Calculated properties

At the PBEsol level, a Fe atom occupying a Mo lattice site (Fe(Mo)) in ordered W0.5Mo0.5Si2 in C2/m (25% Fe doping) shows a lattice parameter a of 8.398 angstrom, a b of 3.188 angstrom, a lattice constant c of 6.364 angstrom, a mean dopant–neighbour distance over the 10 closest atoms of 2.560 angstrom and a relative change in volume per atom of -1.286 %. At the PBE level, a Ge atom occupying an Al lattice site (Ge(Al)) (site 2 of 2) in ordered In0.25Ga0.25Al0.5N in Pm (1-in-8 replacement) shows a lattice parameter a of 5.346 angstrom, a b of 3.256 angstrom, a lattice constant c of 5.682 angstrom, a mean dopant–neighbour distance over the 4 closest atoms of 1.950 angstrom and a relative change in volume per atom of 1.460 %. At the PBEsol level, a P atom occupying a C lattice site (P(C)) in hafnium monocarbide (HfC) in I4/mmm (12.5% P doping, +1% biaxial strain in the (001) plane) shows a lattice parameter a of 3.289 angstrom, a lattice constant c of 4.703 angstrom, a mean dopant–neighbour distance over the 6 closest atoms of 2.423 angstrom and a relative change in volume per atom of 2.384 %. According to PBE+D3(BJ), ordered GaTe0.5Se0.5 in P3m1 has a lattice parameter a of 3.938 angstrom and a lattice constant c of 32.41 angstrom. According to r2SCAN, a Br atom occupying a Se lattice site (Br(Se)) (site 1 of 3) in Mg6S2Se3Te in P3m1 (1-in-12 replacement) has a lattice parameter a of 4.200 angstrom, a lattice constant c of 20.56 angstrom, a mean dopant–neighbour distance over the 4 closest atoms of 2.768 angstrom and a relative change in volume per atom of 0.413 %. According to PBE+D3(BJ), PdTiMoS6 in Cm has a lattice parameter a of 11.36 angstrom, a b of 3.147 angstrom, a lattice constant c of 9.618 angstrom, a theoretical density of 4.668 g/cm³, a mean nearest-neighbor separation of 2.381 angstrom and a lattice parameter β (conventional cell) of 113.7 °. At the r2SCAN level, an Ag atom occupying an In lattice site (Ag(In)) in Ti2InC MAX phase (12.5% Ag doping) shows a lattice parameter a of 3.121 angstrom, a lattice constant c of 14.19 angstrom, a mean dopant–neighbour distance over the 12 closest atoms of 3.069 angstrom and a relative change in volume per atom of -0.549 %. According to PBEsol, ilmenite-type LiNbO3 in R-3 has a lattice parameter a of 5.195 angstrom and a lattice constant c of 14.18 angstrom. Measurements on it find a = 5.212, c = 14.356 Å (powder, Powder X-ray Rietveld refinement).